Lattice constant c, by material and method

Cs2TeO3 (P321). In the lab it is 7.972 Å. Calculations give 7.989 Å with DFT (r2SCAN) and 7.869 Å with DFT-PBEsol.

NdCrGe3 (P63/mmc). Measurements give 5.691 Å (295 K, diffraction). Calculations give 5.73 Å with DFT-PBE.

Na3AsS4 (P-421c). Experiment gives 7.142 Å (298 K, powder XRD). Calculations give 7.059 Å with DFT-PBEsol and 7.21 Å with DFT-PBE.

Sc2Ni2In (P4/mbm). Experiment gives 3.332 Å (X-ray powder diffraction). Calculations give 3.304 Å with DFT-PBE, 3.286 Å with DFT-PBEsol and 3.332 Å with DFT (r2SCAN).

NiAs2O4 (P42/mbc). Experiment gives 5.612 Å (single crystal, 293 K, single-crystal X-ray diffraction) and 5.63 Å (PbPb2O4 type). Calculations give 5.66 Å with DFT-PBEsol and 5.776 Å with PBE+U.

PdHgF6 (R-3). In the lab it is 14.2 Å (powder). Calculations give 14.69 Å with DFT (r2SCAN).

Mn3P (I-4). Measurements give 4.61 Å (Fe3P type). Calculations give 4.367 Å with DFT-PBEsol.

T′-Nd2CuO4 (I4/mmm). Experiment gives 12.12 Å (tetragonal), 12.15 Å (tetragonal) and 12.155 Å (X-ray powder diffraction). Calculations give 12.26 Å with DFT (r2SCAN), 12.18 Å with DFT-PBEsol and 12.23 Å with hybrid DFT (HSE06).

USbTe (P4/nmm). In the lab it is 9.063 Å (tetragonal P4/nmm, quoted experimental lattice constant) and 9.057 Å (diffraction). Calculations give 8.825 Å with DFT-PBEsol.

14H-SiC. In the lab it is 35.277 Å (diffraction). Calculations give 35.43 Å with DFT-PBE, 35.23 Å with DFT (r2SCAN) and 35.18 Å with hybrid DFT (HSE06).

Cs2LiScCl6 (R-3m). Measurements give 36.01 Å (12L, powder X-ray diffraction). Calculations give 35.56 Å with DFT-PBEsol and 35.96 Å with DFT (r2SCAN).

TmMn6Sn6 (P6/mmm). Measurements give 9.005 Å. Calculations give 8.967 Å with DFT-PBE.